{"formula": "ScAg2", "case": "(001) film, about 14 Å thick", "xc": "r²SCAN", "work function [eV]": 4.43}
{"formula": "NbMoN2", "sg": "#187", "xc": "revPBE", "density of states within about 0.4 eV of the Fermi level [states/eV per atom]": 0.403}
{"formula": "KTlTiF6", "sg": "#156", "xc": "PBE", "formation energy [eV/atom]": -2.99}
{"formula": "In6Ga2PAs7", "sg": "#6", "case": "point defect Ge_As (site 2 of 7), 1 of 14 replaced", "xc": "PET-OMat-S (machine-learned potential)", "substitution energy [eV]": 1.10}
{"formula": "In3P2As", "sg": "#156", "case": "point defect As_In^× (next to 3 As and 1 P), 24-atom supercell", "xc": "PBE", "calculated gap between filled and empty levels [eV]": 0.000}
{"formula": "Si3GeC4", "sg": "P-43m", "xc": "CHGNet 0.3.0 (machine-learned potential)", "transverse speed of sound in a polycrystal [km/s]": 3.548, "elastic Debye temperature [K]": 537.9}
{"formula": "Hf4CNS2", "sg": "#164", "case": "point defect B_i^×, pure-element reservoirs, 32-atom supercell", "xc": "LDA", "remark": "doubtful: it includes the strain energy of another functional's geometry", "formation energy [eV]": 1.23}
{"formula": "rock-salt NbC", "sg": "Fm-3m", "case": "(001) surface, 6.7 Å film", "xc": "PBE", "surface energy [J/m2]": 1.44, "expt.": "NbC (Fm-3m): mean surface energy 2.35 J/m²"}
{"formula": "(010)-oriented ordered Sr0.25Ca0.75O surface", "sg": "#12", "case": "3.4 Å slab", "xc": "HSE06@PBE", "electron affinity [eV]": 1.26}
{"formula": "ordered WS0.5Se1.5", "sg": "#10", "case": "2D slab, 1-layer-thick film", "xc": "PBE+D3(BJ)", "remark": "doubtful", "electron affinity [eV]": 3.68}
{"formula": "SnGeSSe", "sg": "#160", "case": "point defect V_Se^×, 28-atom supercell", "xc": "PBEsol", "calculated gap between filled and empty levels [eV]": 0.000}
{"formula": "(110)-oriented RhPd surface", "sg": "#123", "case": "7.7 Å slab", "xc": "PBE", "density of states within about 0.2 eV of the Fermi level [states/eV per atom]": 1.862}
{"formula": "TaNbP2", "sg": "Cm", "xc": "PBE", "density of states within about 0.4 eV of the Fermi level [states/eV per atom]": 0.219}
{"formula": "CdSiCTe", "sg": "R3m", "case": "Al substituting for Cd, 1 in 7", "xc": "r²SCAN", "lattice constant a [Å]": 3.885, "lattice constant c [Å]": 20.17, "mean distance from the doped site to its 3 nearest neighbours [Å]": 1.995, "change in volume per atom [%]": -2.386}
{"formula": "BeGeAsP", "sg": "I212121", "xc": "PBEsol", "volume [Å³/atom]": 18.5}
{"formula": "LuAgSe2", "sg": "#19", "xc": "MACE-MPA-0 (machine-learned potential)", "formation energy [eV/atom]": -1.20}
{"formula": "MoSeS (molybdenum sulfoselenide)", "sg": "#164", "case": "point defect As_S (site 2 of 2), 1 of 12 replaced", "xc": "r2SCAN+rVV10", "calculated gap between filled and empty levels [eV]": 0.000}
{"formula": "AlBAsSb", "sg": "#160", "xc": "vdW-DF-C09", "calculated widest gap near the Fermi level [eV]": 0.863, "calculated gap between filled and empty levels [eV]": 0.863}
{"formula": "SiO2 (silicon(IV) oxide)", "sg": "#20", "case": "(110) surface, 4.3 Å slab", "xc": "MACE-MPA-0 (machine-learned potential)", "surface energy [J/m2]": 0.57, "expt.": "SiO2 (amorphous): mean surface energy 0.26 J/m² (296 K, total surface energy, anhydrous, heat of solution)"}
{"formula": "KHF2 (potassium hydrogen fluoride)", "sg": "#140", "xc": "SevenNet-0 (machine-learned potential)", "volume [Å³/atom]": 14.2, "expt.": "volume 13.68 Å³/atom (diffraction)"}
{"formula": "ordered Ge0.9Si0.1", "sg": "#8", "case": "point defect V_Ge^× (site 5 of 9), 30-atom supercell", "xc": "LDA", "calculated gap between filled and empty levels [eV]": 0.000}
{"formula": "RuNiSi2", "sg": "Pmn21", "case": "Al substituting for Si (site 2 of 2), 25% Al", "xc": "r²SCAN", "lattice constant a [Å]": 3.022, "lattice constant b [Å]": 5.553, "lattice constant c [Å]": 6.202, "mean distance from the doped site to its 8 nearest neighbours [Å]": 2.514, "change in volume per atom [%]": 2.013}
{"formula": "(11-20)-oriented norsethite BaMgC2O6 surface", "sg": "#166", "case": "10.2 Å slab", "xc": "HSE06@PBE", "calculated smallest direct gap [eV]": 5.843}
{"formula": "Nb2WMoS8", "sg": "P3m1", "case": "Ta substituting for Nb (site 1 of 2), 25% Ta", "xc": "PBE+D3(BJ)", "remark": "doubtful", "density of states within about 0.4 eV of the Fermi level [states/eV per atom]": 0.343}
{"formula": "(11-20)-oriented ordered In0.5Al0.5Sb surface", "sg": "#160", "case": "4.5 Å slab", "xc": "HSE06@PBE", "ionization potential [eV]": 5.29}
{"formula": "β-tritin tetranitride", "case": "point defect Cu_i^×, in the nitrogen-rich limit, using a cell of 28 atoms", "xc": "PBE+D3(BJ)", "remark": "doubtful: it includes the strain energy of another functional's geometry", "formation energy [eV]": 1.08}
{"formula": "Rb2PbCl6 (rubidium hexachloroplumbate(IV))", "sg": "#225", "case": "point defect Bi_Pb, 1 of 4 replaced", "xc": "LDA", "remark": "doubtful: the moment doesn't fit the electron count, so bands are partly filled on this k-mesh", "net spin moment of the cell [μB]": 0.723, "largest spin moment on one atom [μB]": 0.105}
{"formula": "ordered Al0.25Ga0.75N", "sg": "#8", "xc": "PET-MAD-S 1.6 (machine-learned potential)", "formation energy [eV/atom]": -0.92}
{"formula": "Co2Pd", "sg": "P-3m1", "xc": "PBEsol", "magnetic moment [μB/atom]": 1.24}
{"formula": "Pt2GeSi", "sg": "Pmn21", "case": "(100) surface, 5.5 Å film", "xc": "PBE", "mean distance to the nearest neighbour [Å]": 2.427, "distance between the film's outermost nuclei [Å]": 3.830, "shortest distance between two atoms [Å]": 2.387}
{"formula": "SbNbSe4", "sg": "#10", "case": "2D slab, 1-layer-thick film", "xc": "LDA", "work function [eV]": 5.55}
{"formula": "Al2Cu", "sg": "Cmcm", "case": "neutral Cu vacancy, 36-atom cell, Al-rich", "xc": "PBE", "remark": "doubtful: it includes the strain energy of another functional's geometry", "formation energy [eV]": 0.53}